Compound, Symmetry, System, Functional, Remark, Largest spin moment on one atom [μB], experiment
alpha-nickel molybdate, C2/m, -, r2SCAN meta-GGA, -, 1.659, "ordered moment = 1.62 μB (for Ni, 1.5 K, neutron powder diffraction)"
copper(II) orthovanadate (Cu₃V₂O₈), P2₁/c, "Fe_Cu center (site 2 of 2), substitution level 1/6", HSE06 hybrid DFT, not the ground state; doubtful, 3.728, -
Co₂CuAs₂O₈, P1̄, -, TM, doubtful, 2.613, -
uranium oxysulfide (UOS), P4/nmm, -, TASK, -, 2.064, "ordered moment = 2 μB (PbFCl type, for U)"